DFT results

Compound, Symmetry, Theory, Remark, Enthalpy of formation [eV per atom], measured
Hg6SSeTe4, C2, HSE06, -, -0.22, -
Cd2SeTe, P3m1, r2SCAN, -, -0.64, -
Ag5Cd, F-43m, PBEsol, -, 0.12, -
Zr4PdAu, I422, LDA, -, -0.46, -
In2Se4Zn, P-42m, LDA, doubtful: it includes the strain energy of another functional's geometry, -0.54, -
K2HfCl2Br4, C2/m, LDA, doubtful: it includes the strain energy of another functional's geometry, -1.96, -
Ba3Sr, P4/mmm, LDA, -, 0.00, -
AsCu3O2Se2, C2, HSE06, doubtful: it includes the strain energy of another functional's geometry, -0.36, -
Au2LiSn, Fm-3m, vdW-DF-cx, -, -0.36, -
MoNi3, P63/mmc, OFR2, -, -0.04, -
Ag4ScTi3, I4mm, r2SCAN, -, -0.06, -
IrLa4Zn3, P4/mmm, r2SCAN, -, -0.43, -
NbW3, P4/mmm, PET-OMAD-S (machine-learned potential), -, -0.03, -
WV2, Fd-3m, RPA@r²SCAN, -, -0.02, -
As2Mg2Y, P-3m1, PBEsol, -, -0.88, -
AgCuZn2, Pmm2, HSE06, doubtful: it includes the strain energy of another functional's geometry, -0.04, -
Br6CsInSr, P312, PET-MAD-S 1.6 (machine-learned potential), -, -1.85, -
HgLaMg2P3, P63/mmc, PET-MAD-S 1.6 (machine-learned potential), -, -0.88, -
O6Sc3Y, R-3, SevenNet-l3i5+D3(BJ) (machine-learned potential), -, -3.53, -
AgP2PdSr2, P-6m2, PBEsol, -, -0.91, -
CuSTl, P4/nmm, LDA, -, -0.29, "formation enthalpy = -88.31 kJ/mol (298 K, EMF of cells with a Cu+ solid electrolyte)"
CaNi2PdZn2, P-3m1, PBEsol, -, -0.26, -
IrMoNbRu, Pmmm, LAK, doubtful: it includes the strain energy of another functional's geometry, -0.23, -
Al5Ga3P8, R3m, PET-OMAD-S (machine-learned potential), -, -0.50, -